With PET-OMAD-S (machine-learned potential), we obtain for Si2CGe in Cm (+2.4% [100] uniaxial strain, lateral dimensions fixed) a strain energy of 5.998 meV per atom and a σ (uniaxial, tension positive) of 5.270 GPa.
With PBE+D3, we obtain for ordered Cd0.75Zn0.25S in P-43m ((001) plane strained biaxially by +1%) a strain energy of 0.791 meV per atom and a direction-averaged in-plane stress σip (positive for tension) of 0.506 GPa.
With rSCAN, we obtain for the Ni-W compound NiW in P4/mmm (strained +2.4% in shear between [100] and [001]) a theoretical band-gap energy of 0.00 eV.
With PET-MAD-S 1.6+D3(BJ) (machine-learned potential), we obtain for ordered GaTe0.5Se0.5 in P63mc ((0001) plane strained biaxially by +3%) a strain energy of 14.15 meV per atom and a direction-averaged in-plane stress σip (positive for tension) of 2.658 GPa.
Calculations on In2GaAlSe6 in R3 (-1% uniaxial strain along [11-20]) with DFT-PBE yield a theoretical band-gap energy of 0.00 eV.
Calculations on Ga3InTe2Se2 in P3m1 (under uniaxial strain of -1% in the [0001] direction) with PBE+D3(BJ) (remark: without LO-TO splitting) yield a top zone-centre optical mode of 282 1/cm.
Calculations on SnTiSi2O8 in Immm with SevenNet-0 (machine-learned potential) yield an arithmetic mean of the Voigt and Reuss shear moduli of 127.7 GPa and a Young's modulus (Voigt–Reuss–Hill average) of 323.6 GPa.
Calculations on TiSiO4 (titanium orthosilicate) in R-3m with DFT-PBE yield a density ρ of 1.882 g/cm³, a nearest-neighbor distance averaged over all atoms of 1.698 angstrom, a lattice constant a of 5.463 angstrom, a c of 28.67 angstrom and a mean distance d_avg of the 4 nearest atoms from the Ti site of 1.792 angstrom.
With DFT-PBE, we obtain for the Cu-Fe-Sn compound Cu2FeSn in Amm2 (at 4 GPa) a lattice constant a of 4.360 angstrom, a b-axis length of 5.366 angstrom, a c of 9.505 angstrom, a density ρ of 9.011 g/cm³, a nearest-neighbor distance averaged over all atoms of 2.592 angstrom and a min. Cu–1NN distance of 2.506 angstrom.
With DFT (LDA), we obtain for 1T-iridium ditelluride (remark: doubtful: it includes the strain energy of another functional's geometry) a ΔHf of -0.13 eV per atom.
Calculations on WMo7N8 in P-6m2 (-0.5% uniaxial strain along [0001]) with PET-OMat-S (machine-learned potential) yield a mean atomic volume of 10.1 Å³ per atom.
With PET-OMat-S (machine-learned potential), we obtain for SrCo2 in Fd-3m a longitudinal wave velocity of the polycrystalline aggregate of 3.691 km/s, a transverse elastic wave velocity in the polycrystal of 1.575 km/s and a ΘD (elastic) of 204.9 K.
Calculations on Al3B5N8 in P3m1 (at 2 GPa) with PBE+D3(BJ) yield a ΔV/V of -4.784 %.
With DFT (LDA), we obtain for CuAu-ordered In0.5Ga0.5Sb in P-4m2 (remark: doubtful: it includes the strain energy of another functional's geometry) a ΔE (vs. C222 phase) of -98.92 meV per atom.
Calculations on cubic perovskite BTO (strained +3.6% in shear between [001] and [110]) with WC yield a strain energy of 6.495 meV per atom and a shear stress τ of 4.574 GPa.
With rev-vdW-DF2, we obtain for the Cd-In compound CdIn in Cmmm a mean atomic volume of 24.6 Å³ per atom.
With DFT-PBE, we obtain for chalcopyrite zinc germanium phosphide a hole eff. mass (directional harmonic avg.) of 0.176 m0. As measured, ZnGeP2 (I-42d) has a hole mass of 0.5 m_e (260 to 430 K, transport).
With DFT-PBE, we obtain for GaBAsSb in P3m1 a near-Fermi-level density of states (DOS, window half-width ≈ 0.2 eV) of 0.396 states/eV per atom and an avg. Fermi velocity vF of 8.523 10⁵ m/s.
With Stillinger-Weber (force field), we obtain for ordered Hg0.5Zn0.5Se in P3m1 (ordered P3m1 structure with 38% unlike-atom pairs) an arithmetic mean of the Voigt and Reuss shear moduli of 22.73 GPa, a Young's modulus (Voigt–Reuss–Hill average) of 60.44 GPa, a single-crystal elastic constant C11 of 100.2 GPa, a single-crystal elastic constant C12 of 47.19 GPa, a single-crystal elastic constant C13 of 38.67 GPa and a single-crystal elastic constant C33 of 85.69 GPa.
With DFT-PBE, we obtain for Al3Sb2As in P3m1 a me* of 0.09 m0.
Calculations on ordered Si0.5Ge0.125Sn0.375 in P2 ((001) plane strained biaxially by -1%) with DFT-r2SCAN yield a lattice constant a of 5.808 angstrom, a b-axis length of 5.863 angstrom, a c of 5.926 angstrom, a density ρ of 4.453 g/cm³, a nearest-neighbor distance averaged over all atoms of 2.478 angstrom and a min. Sn–1NN distance of 2.571 angstrom.
With DFT-PBEsol, we obtain for a sheet of tin platinum selenide SnPt2Se6 (biaxial in-plane strain ε = +1%) a nearest-neighbor distance averaged over all atoms of 2.526 angstrom, a height difference Δz between the highest and lowest atoms of 2.977 angstrom, a min. Se–1NN distance of 2.500 angstrom and a distance from selenium to the furthest atom in its first coordination sphere of 2.712 angstrom.
With DFT-PBEsol, we obtain for the yttrium lutetium tantalum oxide YLuTa2O8 in C2 (under uniaxial strain of +2% in the [010] direction) a mean atomic volume of 12.1 Å³ per atom.
With PET-MAD-S 1.6 (machine-learned potential), we obtain for wurtzite Si0.5Ge0.5 (under uniaxial strain of -1.5% in the [1-100] direction) a strain energy of 2.055 meV per atom and a σ (uniaxial, tension positive) of -2.014 GPa.
Calculations on B1 hafnium nitride with MS2 yield a bulk modulus B of 294 GPa. Measurements on it find a bulk modulus of 306 GPa (rock salt, from single-crystal elastic constants).
Calculations on Ge2SiN4 in I-42d ((001) plane strained biaxially by -1%) with HSE06@PBE yield a theoretical band-gap energy of 4.24 eV.
With DFT-PBEsol, we obtain for the hafnium zirconium titanium oxide HfZrTi2O8 in C222 (under uniaxial strain of +2% in the [010] direction) a distance from oxygen to the furthest atom in its first coordination sphere of 2.179 angstrom and an average strain perpendicular to the loading direction of -0.625 %.
Calculations on MgCd3S2Se2 in P3m1 with SCAN yield a hole eff. mass (directional harmonic avg.) of 0.430 m0.
With DFT-r2SCAN, we obtain for cubic nickel(II) oxide ((110) plane strained biaxially by -0.8%) (remark: not the ground state) a maximum atom-resolved spin moment of 1.695 μB. Experiment gives NiO (Fm-3m) an ordered moment of 1.94 μB (for Ni, at 2 K, by neutron diffraction, on a powder).
Calculations on ZrWMo2N4 in P-3m1 with DFT-PBEsol yield a lattice constant a of 2.878 angstrom, a c of 11.53 angstrom, a density ρ of 10.50 g/cm³ and a nearest-neighbor distance averaged over all atoms of 2.170 angstrom.
With r²SCAN+rVV10, we obtain for NdGa3 in Pm-3m a near-Fermi-level density of states (DOS, window half-width ≈ 0.4 eV) of 0.690 states/eV per atom and a maximum atom-resolved spin moment of 3.069 μB.
Calculations on the strontium ruthenium iron oxide Sr2RuFeO6 in Fm-3m with DFT-PBEsol yield a magnetic moment of 0.60 μB per atom.